Computed values

At the DFT-r2SCAN level, tetragonal Hf<sub>10</sub>ZnCd [#139] shows a volume of 21.5 Å³/atom.

According to SevenNet-0 (machine-learned potential), BeAg2TiSe4 [I-4, tetragonal] (at 1 GPa) has a volume of 23.6 Å³/atom.

At the r2SCAN+SOC level, tetragonal La<sub>4</sub>Rh<sub>4</sub>PbSi<sub>3</sub> [#107] shows a volume of 22.5 Å³/atom.

At the r2SCAN+D3(BJ) level, trigonal W<sub>3</sub>SnS<sub>6</sub>Se<sub>2</sub> [#156] shows a volume of 19.6 Å³/atom.

At the AM05 level, TiTaMnNi [F-43m] shows a volume of 13.4 Å³/atom.

At the PET-MAD-S 1.6 (machine-learned potential) level, tetragonal InZn [#141] shows a volume of 20.0 Å³/atom.

According to DFT-PBEsol, monoclinic In<sub>2</sub>Ga<sub>2</sub>S<sub>2</sub>TeSe [#6] has a volume of 24.3 Å³/atom.

According to DFT-PBEsol, hexagonal HfSiO<sub>4</sub> (hafnium orthosilicate) [#186] has a volume of 23.0 Å³/atom. When HfSiO4 (I41/amd) is measured, the volume is 10.73 Å³/atom (diffraction).